DFT results

HfGeO4 (space group Cmmm), +1.8% shear strain between [001] and [100] by BLYP (remark: without LO-TO splitting) -> maximum zone-center phonon frequency (no LO-TO splitting) 757 cm^-1
Ba2Si3 (space group Imm2) by MACE-MPA-0 (machine-learned potential) -> bulk elastic modulus 37 GPa
Cd4SeTe3 (space group Cm), -2.4% biaxial strain in the (100) plane by PBE -> V/N 33.2 Å^3/atom
ErGd<sub>2</sub>Pt<sub>2</sub>Al<sub>9</sub> (space group Immm, orthorhombic) by PBE+U -> V/N 19.0 Å^3/atom
tetragonal Co₃Ir₃MoTi (space group P4̄m2, tetragonal) by PBE (remark: doubtful: it includes the strain energy of another functional's geometry) -> formation enthalpy -0.30 eV/atom
Hf2NbN3 (space group I4/mmm) by LDA (remark: doubtful) -> density of states N(E) averaged over approximately E<sub>F</sub> ± 0.4 eV 0.356 states/eV per atom
HfSnO<sub>4</sub> (space group R-3m, rhombohedral) by PBE -> a-axis lattice constant 3.553 Å, lattice parameter c 18.34 Å, density 8.974 g/cm3, average distance from each atom to its closest neighbor 2.193 Å
nickel chromite (space group Fd-3m, cubic) by PBEsol -> density of states N(E) averaged over approximately E<sub>F</sub> ± 0.4 eV 0.510 states/eV per atom, DOS spin polarization near E<sub>F</sub> 96.94 %, largest single-site spin moment (m<sub>max</sub>) 2.635 μB; vs expt.: NiCr2O4 (Fddd): ordered moment = 1.83 μB (for Ni, 2 K, neutron powder diffraction)
rock-salt PbSe (space group Fm-3m), -0.8% biaxial strain in the (001) plane by PBE -> effective mass of electrons 0.13 m_e; vs expt.: unstrained PbSe (Fm-3m): electron mass = 0.07 m_e (300 K)
In4P2AsSb (space group P-4m2) by r²SCAN -> theoretical direct band gap 0.212 eV
Nb<sub>3</sub>Mo<sub>3</sub>Al<sub>2</sub> (space group R32, rhombohedral), (0001) biaxial strain, ε<sub>∥</sub> = +2%, ε<sub>⊥</sub> = 0 by PET-OMat-S (machine-learned potential) -> energy difference ΔE with respect to the unstrained lattice 15.23 meV/atom, mean in-plane stress (negative in compression) 7.091 GPa
SiO2 (space group P6222), -2% biaxial strain in the (0001) plane by BKS (force field) -> V/N 13.6 Å^3/atom; vs expt.: unstrained SiO2 (P6222): volume = 13.23 Å³/atom (diffraction)
RuCo3Si8 (space group R-3m), +1.2% biaxial strain in the (0001) plane by SevenNet-0 (machine-learned potential) -> energy difference ΔE with respect to the unstrained lattice 1.193 meV/atom, mean in-plane stress (negative in compression) 1.137 GPa
ReWS<sub>4</sub> (space group P-6m2, hexagonal) by PBE (remark: doubtful: it includes the strain energy of another functional's geometry) -> formation enthalpy -0.56 eV/atom
hafnium diselenide, nanosheet, uniaxial strain of +0.8% in the sheet plane, transverse to the shortest primitive vector by PBE -> ionization potential (IP) 5.75 eV
TiVO<sub>4</sub> (space group P2<sub>1</sub>/c, monoclinic) by r²SCAN (remark: doubtful) -> density of states N(E) averaged over approximately E<sub>F</sub> ± 0.4 eV 0.331 states/eV per atom, DOS spin polarization near E<sub>F</sub> 98.03 %